First-principles data

wurtzite Si0.5Ge0.5(10-10) slab, hydrogen-terminated film, 6.8 Å thick by DFT-PBE (remark: doubtful: it includes the strain energy of another functional's geometry) → surface formation energy with respect to the bulk and H2 molecules 0.213 J m-2
monoclinic La2Y3LuO9 (space group Cm, #8), neutral lutetium antisite on the yttrium site (LuY) (site 3 of 3), 30-atom cell, μi = μi(pure element) by DFT-PBEsol (remark: doubtful: it includes the strain energy of another functional's geometry) → formation energy E_f 0.2 eV
Sb4Se3Te3 (space group C2/m), sheet, 1 layer by rev-vdW-DF2 → average nearest-neighbor distance 2.905 Å, distance between the outermost atomic planes 7.304 Å, unit-cell parameter a 4.158 Å, b 7.197 Å
YbTlSSe (space group R3m), neutral Yb-on-Tl antisite, 28-atom cell, from the pure elements by DFT-PBEsol (remark: doubtful) → formation energy E_f -3.6 eV
tetragonal tin antimonide(100) slab (space group I-4m2, #119), thickness t = 14.9 Å by DFT-PBE (remark: doubtful: it includes the strain energy of another functional's geometry) → surface energy per unit area 0.3 J m-2
orthorhombic HfZr2MoB8 (space group Pmmm, #47) by DFT-PBEsol → unit-cell parameter a 3.125 Å, b 5.398 Å, c 6.821 Å
orthorhombic BaPbHfZrO6 (space group Pmmm, #47) by DFT-PBEsol → volume 14 Å3/atom
RbAu (space group Pm-3m), (110) surface, 8.9 Å film by DFT-PBE → conduction band minimum below the vacuum level 2.8 eV
NiFe, thin film exposing the (001) face, ~9 Å slab cut parallel to the {110} planes of the cubic parent structure by DFT (r2SCAN) → E_vac − EF 4.1 eV
spinel magnesium thioaluminate by hybrid DFT (HSE06) → calculated bandgap energy 3.5 eV [experiment: MgAl2S4 (Pnma): band gap = 4.33 eV (single crystal, 13 K, optical absorption)]
trigonal Ge3SSeTe (space group P3m1, #156) by MACE-MPA-0 (machine-learned potential) → E_f -0.2 eV per atom
face-centered cubic ruthenium metal by DFT-PBE → unit-cell parameter a 3.813 Å, density ρ 12.11 g/cm3, average nearest-neighbor distance 2.696 Å, shortest interatomic distance 2.696 Å [experiment: Ru (cph, P63/mmc): density = 12.45 g/cm³ (293 K)]